DFT (LDA) gives A15 Mo<sub>3</sub>Ge (under 3 GPa pressure) a density of states within about 0.2 eV of the Fermi level of 0.508 states/eV per atom.
BLYP predicts that rock-salt tantalum carbide (+1.6% strain applied along the [110] axis) has a density of states within about 0.2 eV of the Fermi level of 0.338 states/eV per atom, a mean Fermi velocity of 8.950 10⁵ m/s, an energy relative to the unstrained cell of 4.226 meV/atom and a uniaxial stress, positive in tension of 7.328 GPa.
DFT (PBEsol) predicts that V<sub>2</sub>Si (space group #140) has a density of states within about 0.2 eV of the Fermi level of 1.107 states/eV per atom.
vdW-DF3-opt1 predicts that Na<sub>5</sub>CuN<sub>2</sub> (space group #139) (under 2 GPa pressure) has a density of states within about 0.2 eV of the Fermi level of 0.380 states/eV per atom.
optB86b-vdW predicts that TiTa<sub>5</sub>NiPt (space group #25) has a density of states within about 0.2 eV of the Fermi level of 0.667 states/eV per atom.
OFR2 predicts that CoPd<sub>3</sub> (space group #166) (under 5 GPa pressure) has a density of states within about 0.2 eV of the Fermi level of 0.981 states/eV per atom, a mean Fermi velocity of 3.786 10⁵ m/s, a spin polarisation near the Fermi level of -45.47 % and a largest spin moment on one atom of 2.039 μB. In the lab, CoPd3 (alloy, Fm-3m) at ambient pressure shows an ordered moment of 2 μB (for Co, neutron diffuse scattering).
DFT (PBEsol) predicts that Hf<sub>2</sub>Ge (space group #140) (+3% strain applied along the [110] axis) has a density of states within about 0.2 eV of the Fermi level of 0.419 states/eV per atom and a uniaxial stress, positive in tension of 5.972 GPa.
OFR2 predicts that Mg3Sc2Co2 (space group C2/m) (-2.4% uniaxial strain along [001]) has a density of states within about 0.2 eV of the Fermi level of 0.624 states/eV per atom.
revTPSS gives diplatinum silicide (space group #194) a density of states within about 0.2 eV of the Fermi level of 0.366 states/eV per atom.
DFT (r2SCAN) predicts that PtNiAl<sub>2</sub> (space group #123) has a density of states within about 0.2 eV of the Fermi level of 0.365 states/eV per atom, a mean Fermi velocity of 7.873 10⁵ m/s, a shear modulus (Hill average) of 49.34 GPa, a Young's modulus (Hill average) of 136.2 GPa, an energy relative to the Fm-3m structure of 26.06 meV/atom and a Poisson's ratio (Hill average) of 0.380.
WC predicts that Co5Cu4 (space group I4/mmm) has a density of states within about 0.2 eV of the Fermi level of 1.086 states/eV per atom, a spin polarisation near the Fermi level of -71.03 % and a largest spin moment on one atom of 1.703 μB.
DFT (LDA) predicts that cerium disilicide (space group #141) (same cell size and shape as PuSi<sub>2</sub>) has a density of states within about 0.2 eV of the Fermi level of 1.422 states/eV per atom.
optB88-vdW predicts that Ta<sub>2</sub>AlC MAX phase has a density of states within about 0.2 eV of the Fermi level of 0.350 states/eV per atom.
DFT (PBEsol) predicts that CoGaAl2 (space group Cmcm) (-1% biaxial strain in the (010) plane) has a density of states within about 0.2 eV of the Fermi level of 0.363 states/eV per atom, an energy relative to the unstrained cell of 1.627 meV/atom and a mean in-plane stress, positive in tension of -1.961 GPa.
MS1 gives LaRuC2 (space group Amm2) a density of states within about 0.2 eV of the Fermi level of 0.420 states/eV per atom and a mean Fermi velocity of 3.789 10⁵ m/s.
HLE17 predicts that Ba<sub>2</sub>SnIn (space group #8) has a density of states within about 0.2 eV of the Fermi level of 0.702 states/eV per atom and a mean Fermi velocity of 3.237 10⁵ m/s.